DFT results

Q: What does DFT (r2SCAN) give for BaPr2In2O7 (P42/mnm) (remark: 4f levels left out)?
A: The gap slope with pressure is 48.9 meV/GPa, the calculated gap slope with log volume is -6.78 eV, the calculated least direct gap slope with log volume is -6.78 eV and the hydrostatic bulk modulus is 139 GPa.

Task: estimate the DFT (r2SCAN) result for AlHf2InNi2Pd2 (P-4m2).
Answer: electrons per atom (filled shells, In 5s) 1.1, band centre from the Fermi level (filled shells, In 5s) -6.75 eV, electrons per atom (filled shells, In 5p) 2.6, band centre from the Fermi level (filled shells, In 5p) -3.31 eV, electrons per atom (filled shells, Al 3p) 2.5 and band centre from the Fermi level (filled shells, Al 3p) -3.36 eV

Q: What does r²SCAN + SOC give for FrInP2S7 (C2)?
A: The r2SCAN gap with the coupling is 2.44 eV.

Q: What does DFT (r2SCAN) give for CrFeAs (P-62m)?
A: The unscreened plasma energy of free electrons is 1.97 eV, the lowest plasmon is 19.47 eV, the sunlight absorbed by an opaque piece is 53 %, the daylight through a 10 nm film is 28 %, the width of hyperbolic range is 0.00 eV and the mean interband ε2 from 800 to 2500 nm is 22.
Measurements on it find a plasma energy of 0.879 eV (along c, 6 K, reflectance).

Task: estimate the r²SCAN+U result for CrLiO14P4V (P1).
Answer: energy above hull 7 meV/atom and density 3.03 g/cm³

Q: What does r²SCAN+U give for Mg2MnO3 (Immm)?
A: The largest spin moment within a sphere is 4.18 μB.

Q: What does r²SCAN+rVV10 give for Cd2Br3Cl (Pm)?
A: The electron mass (at 3° from the normal to the ab plane) is 0.33 m_e and the electron mass (across that direction) is 0.31 m_e.

Task: estimate the r²SCAN+rVV10 result for KLi2AcBi2 (P-3m1).
Answer: hole mass (in the ab plane) 0.36 m_e and hole mass (along c) 0.68 m_e